We ran r2SCAN on Ta8Ir (110) (I4/mmm, no. 139) (6.8 Å thick film) and found that its work function is 4.9 eV. We ran MACE-MPA-0 (machine-learned potential) on ordered Mg0.2Hg0.4Zn0.4Se (I-4m2, no. 119) and found that its bulk modulus B0 is 46 GPa. When FeCoNi3 (I4mm) is calculated with PBEsol, the min. optical phonon freq. at Γ (imag. as negative) is 120.9 1/cm. We ran HSE12s on ordered CsCuS0.5Se0.5 (Amm2, no. 38) and found that its calculated min. direct gap is 2.950 eV and its hole eff. mass (directional harmonic avg.) is 0.996 m0. We ran HSE06 on ScInS2 (11-20) (P63/mmc, no. 194) (3.7 Å thick film) and found that its calculated VBM–CBM gap is 3.1 eV. We ran PBEsol on La3ScLu4S12 (Pm) and found that its hole eff. mass (directional harmonic avg.) is 0.521 m0 and its ΔE_mix vs. Pnma LaLuS3 and Pnma ScLuS3 is 10.35 meV/atom. We ran PET-OMat-S (machine-learned potential) on Fe2O3 (R-3c, no. 167) and found that its atomic volume is 11 A^3/atom. Experimentally, it has a volume of 10.06 Å³/atom (diffraction). When a Li_Zn center in VZn3Ga3 (R-3m, no. 166) (1/12 substitution) is calculated with SevenNet-0 (machine-learned potential), the substitution energy E_sub is -0.2 eV. When H substituting for O (site 1 of 4) in HfW2TiO8 (Cmm2) (6.25% H) is calculated with r2SCAN, the N(E) within ~0.4 eV of EF is 0.327 states/eV per atom. We ran HSE06 on Cu2SiTe3 (010) (Cc, no. 9) (18.7 Å thick film) and found that its calculated min. direct gap is 0.908 eV. When the (010) surface of Hf2ZrTiN2 (Amm2) (15.0 Å film) is calculated with r2SCAN+SOC, the N(E) within ~0.2 eV of EF is 0.659 states/eV per atom. We ran BEEF-vdW on a Sb_Te center (next to 3 Pb and 3 Sn) in Pb3Sn2HgTe6 (P-1, no. 2) (1/18 substitution) (remark: doubtful: it includes the strain energy of another functional's geometry) and found that its substitution energy E_sub is 1.1 eV. When the (010) surface of BaScAuS3 (P21/m) (5.9 Å film) is calculated with HSE06, the surface energy is 0.6 J m-2. When a neutral La vacancy (12-fold site) in La2Pd5Si2 (P4/mmm) (36-atom cell) is calculated with PBEsol, the N(E) within ~0.4 eV of EF is 0.544 states/eV per atom. We ran HSE06 on ordered Cs0.5K0.25Rb0.25InO (P1, no. 1) and found that its average nearest-neighbor distance around K (CN = 3) is 2.933 Å. We ran rVV10 on Ru4SeCl9Br2 (Cm, no. 8) (near pair) and found that its N(E) within ~0.4 eV of EF is 0.705 states/eV per atom. We ran MS-PBEl on PtPd4 (I4/m, no. 87) and found that its N(E) within ~0.2 eV of EF is 1.958 states/eV per atom. We ran PBEsol on LuY2Fe3Co6 (R-3m) and found that its N(E) within ~0.4 eV of EF is 1.079 states/eV per atom, its spin polarization P close to the Fermi level is -36.83 % and its largest local spin magnetic moment μ_spin is 2.372 μB. When a Ga_Ru center in orthorhombic RuB2 (1/8 substitution) is calculated with r2SCAN, the lattice parameter a is 2.856 Å, the unit-cell parameter b is 4.667 Å, the lattice parameter c is 4.050 Å, the average distance from the dopant site to its 8 nearest neighbors is 2.246 Å and the lattice volume change on a per-atom basis is 0.415 %. When LiH2SeI (Pmma) is calculated with HSE06, the calculated widest DOS gap near the Fermi level EF is 4.399 eV and the calculated electronic gap between occupied and empty levels is 4.399 eV. When a Sb_Pb center in BaPbHf2O6 (Amm2, no. 38) (1/4 substitution) is calculated with r2SCAN+rVV10, the net spin magnetic moment per cell is 1 μB and the largest local spin magnetic moment μ_spin is 0.164 μB. We ran r2SCAN on Se substituting for O (site 7 of 7) in Eu2CoS2Te2O14 (P-1) (1 in 28) and found that its net spin magnetic moment per cell is 32.09 μB and its largest local spin magnetic moment μ_spin is 6.262 μB. We ran r2SCAN on a neutral Pt vacancy in Co2PtTe4 (Fd-3m) (28-atom cell) and found that its avg. 1NN radial relaxation around the defect (+ outward, − inward) is -0.015 Å and its displacement d_max of the most displaced host atom is 0.022 Å. When a Ta_Ti center in Ti2MoBi (P4/mmm, no. 123) (1/16 substitution) is calculated with PBEsol, the substitution energy E_sub is 0.8 eV. When La4YSe5 (110) (I4/mmm, no. 139) (6.0 Å thick film) is calculated with HSE06 (remark: doubtful: it includes the strain energy of another functional's geometry), the surface energy is 0.4 J m-2. We ran mBEEF on Ga2AlB3As6 (P1, no. 1) and found that its calculated widest DOS gap near the Fermi level EF is 0.867 eV and its calculated electronic gap between occupied and empty levels is 0.867 eV. We ran r2SCAN on Sc substituting for Ca (8-fold site) in Ca4NiO6 (R-3c) (6.25% Sc) and found that its net spin magnetic moment per cell is 1 μB and its largest local spin magnetic moment μ_spin is 0.496 μB. When TiBrCl (Cm) is calculated with LDA (remark: doubtful), the hole eff. mass (directional harmonic avg.) is 0.912 m0. When the (001) surface of Au2Cu (I4/mmm) (11.4 Å film) is calculated with EAM (force field), the surface energy is 1.2 J m-2. When a Mg_Al center in B2 RuAl (Pm-3m, no. 221) (1/16 substitution) is calculated with r2SCAN, the N(E) within ~0.4 eV of EF is 0.777 states/eV per atom. When a C_N center (site 1 of 2) in Al5N4As (Cm, no. 8) (1/12 substitution) is calculated with HSE06, the N(E) within ~0.4 eV of EF is 0.034 states/eV per atom. When a Zn_In center (site 4 of 4) in Ca2LaIn9 (P4/mmm, no. 123) (1/18 substitution) is calculated with r2SCAN, the lattice parameter a is 4.706 Å, the lattice parameter c is 13.98 Å, the average distance from the dopant site to its 12 nearest neighbors is 3.286 Å and the lattice volume change on a per-atom basis is -1.239 %.